DFT results

* ScGaAl2N4 (P3m1): LDA atomic volume 11 A^3/atom
* CoPtAl2 (P4/mmm): PET-OMat-S (machine-learned potential) atomic volume 13 A^3/atom
* ordered W0.75Mo0.25Se2 (Imm2), ε_biax = +1.6% in the (010) plane: MACE-MPA-0+D3(BJ) (machine-learned potential) atomic volume 21 A^3/atom
* Mn6PtNi5 (P2/m), ε_biax = -3.6% in the (010) plane: PET-OMat-S (machine-learned potential) atomic volume 13 A^3/atom
* Pb3WO5BrCl (Cmcm), ε_biax = -1% in the (010) plane: PBE atomic volume 20 A^3/atom
* BaPbNb2O6 (P4/mmm): MACE-MPA-0 (machine-learned potential) atomic volume 14 A^3/atom
* BaCuSnO4 (I4mm), at 8 GPa: PBEsol atomic volume 13 A^3/atom
* AuBiSSe (R3m): PBEsol atomic volume 22 A^3/atom
* ZnSiN2 (P3m1), under an applied pressure of 9 GPa: PBE atomic volume 10 A^3/atom
* Zn3InGaO6 (R3m), ε_biax = +3.6% in the (0001) plane: LDA atomic volume 12 A^3/atom
* ordered W0.5Mo1.5N (C2/m): LDA atomic volume 12 A^3/atom
* zircon-type ScPO4 (I41/amd): PBEsol atomic volume 10 A^3/atom [experiment: volume = 10.43 Å³/atom (diffraction)]